First-principles data

We ran SevenNet-l3i5 (machine-learned potential) on palladium nickel germanide (PdNiGe) in No. 194 and found that its shear modulus (Hill average) is 36.27 GPa, its Young's modulus (Hill average) is 101.1 GPa, its elastic constant C11 is 248.3 GPa, its elastic constant C12 is 169.7 GPa, its elastic constant C13 is 119.3 GPa and its elastic constant C33 is 168.8 GPa.
We ran EAM (force field) on CoNi₂Al intermetallic in No. 166 (remark: doubtful: it relaxed to a cell whose proportions differ from the given one's by over 8%) and found that its shear modulus (Hill average) is 42.08 GPa, its Young's modulus (Hill average) is 112.0 GPa, its elastic constant C11 is 188.8 GPa, its elastic constant C12 is 84.83 GPa, its elastic constant C13 is 61.81 GPa and its elastic constant C33 is 198.2 GPa.
When Ge3C in P3m1 is calculated with GFN1-xTB (tight binding), the shear modulus (Hill average) is 35.90 GPa, the Young's modulus (Hill average) is 95.71 GPa, the elastic constant C11 is 133.6 GPa, the elastic constant C12 is 78.99 GPa, the elastic constant C13 is 60.42 GPa and the elastic constant C33 is 198.1 GPa.
We ran GGA-PBE on wurtzite InAs in P63mc (on the lattice of InP) and found that its shear modulus (Hill average) is 23.47 GPa, its Young's modulus (Hill average) is 64.17 GPa, its elastic constant C11 is 114.4 GPa, its elastic constant C12 is 69.91 GPa, its elastic constant C13 is 54.97 GPa and its elastic constant C33 is 136.0 GPa. In experiments on unstrained InAs (F-43m), the shear modulus is 28 GPa and the Young's modulus is 74 GPa.
We ran PBE+D3(BJ) on gallium antimonide (GaSb) and found that its shear modulus (Hill average) is 30.97 GPa, its Young's modulus (Hill average) is 76.91 GPa, its elastic constant C11 is 78.15 GPa, its elastic constant C12 is 35.36 GPa, its elastic constant C44 is 39.68 GPa and its Poisson's ratio (Hill average) is 0.242. As measured, it has a shear modulus of 34.2 GPa (isotropic average of measured elastic constants), a Young's modulus of 76 GPa (cubic, 298 K), a C11 of 88.34 GPa (single crystal, 300 K), a C12 of 40.4 GPa (cubic, 298 K), a C44 of 43.22 GPa (cubic) and a Poisson's ratio of 0.248 (isotropic average of measured elastic constants).
We ran PET-OMAD-S (machine-learned potential) on gallium aluminum arsenide (GaAl₂As₃) in No. 119 and found that its shear modulus (Hill average) is 36.57 GPa and its Young's modulus (Hill average) is 92.61 GPa.
When AlB2-type MgB₂ is calculated with PET-OMAD-S (machine-learned potential), the shear modulus (Hill average) is 121.8 GPa, the Young's modulus (Hill average) is 288.6 GPa, the elastic constant C11 is 442.8 GPa, the elastic constant C12 is 77.49 GPa, the elastic constant C13 is 16.25 GPa and the elastic constant C33 is 305.4 GPa. Experimentally, it has a shear modulus of 115.3 GPa (ceramic, resonant ultrasound spectroscopy) and a Young's modulus of 385 GPa (single crystal, 60 mN load, inclusion grains in sintered sample, nanoindentation).
We ran SevenNet-l3i5 (machine-learned potential) on CsSbP2 in Fd-3m and found that its shear modulus (Hill average) is 25.09 GPa, its Young's modulus (Hill average) is 70.87 GPa, its elastic constant C11 is 154.3 GPa, its elastic constant C12 is 124.5 GPa and its elastic constant C44 is 35.57 GPa.
We ran PET-MAD-S 1.6 (machine-learned potential) on sodium molybdenum nitride (NaMoN₃) in No. 221 and found that its shear modulus (Hill average) is 66.40 GPa, its Young's modulus (Hill average) is 174.3 GPa, its elastic constant C11 is 411.6 GPa, its elastic constant C12 is 26.30 GPa, its elastic constant C44 is 26.19 GPa and its Poisson's ratio (Hill average) is 0.312.
When AlSbP₂F₂ in No. 10 is calculated with PET-MAD-S 1.6 (machine-learned potential), the shear modulus (Hill average) is 21.22 GPa and the Young's modulus (Hill average) is 56.52 GPa.
We ran EAM (force field) on CoCu₃ intermetallic in No. 194 and found that its shear modulus (Hill average) is 53.28 GPa, its Young's modulus (Hill average) is 141.0 GPa, its elastic constant C11 is 219.6 GPa, its elastic constant C12 is 113.8 GPa, its elastic constant C13 is 69.09 GPa and its elastic constant C33 is 254.9 GPa.
We ran MACE-MPA-0 (machine-learned potential) on beta′-AgZn and found that its shear modulus (Hill average) is 19.88 GPa, its Young's modulus (Hill average) is 55.43 GPa, its elastic constant C11 is 92.99 GPa, its elastic constant C12 is 84.50 GPa, its elastic constant C44 is 47.83 GPa and its Poisson's ratio (Hill average) is 0.394. In experiments on it, the C11 is 101.9 GPa (ultrasonic pulse-echo data of Matsuo 1980) and the C44 is 54.8 GPa (ultrasonic pulse-echo data of Matsuo 1980).
When Pt₆AgIn intermetallic in No. 123 is calculated with MACE-MPA-0 (machine-learned potential), the shear modulus (Hill average) is 54.63 GPa, the Young's modulus (Hill average) is 149.0 GPa, the elastic constant C11 is 228.4 GPa, the elastic constant C12 is 155.7 GPa, the elastic constant C13 is 159.7 GPa and the elastic constant C33 is 227.7 GPa.
When In₄Al₂Sb₃As₃ in No. 25 is calculated with PET-OMAD-S (machine-learned potential), the shear modulus (Hill average) is 23.54 GPa and the Young's modulus (Hill average) is 61.04 GPa.
We ran PBE+D3(BJ) on niobium molybdenum oxide (Nb₂Mo₂O₁₁) in No. 166 and found that its shear modulus (Hill average) is 27.36 GPa, its Young's modulus (Hill average) is 68.87 GPa, its elastic constant C11 is 145.5 GPa, its elastic constant C12 is 63.62 GPa and its elastic constant C13 is 25.62 GPa.
We ran GGA-PBEsol on Lu₅Sn₃ intermetallic in No. 193 and found that its shear modulus (Hill average) is 51.14 GPa, its Young's modulus (Hill average) is 124.6 GPa, its elastic constant C11 is 157.9 GPa, its elastic constant C12 is 52.53 GPa, its elastic constant C13 is 31.14 GPa and its elastic constant C33 is 126.9 GPa.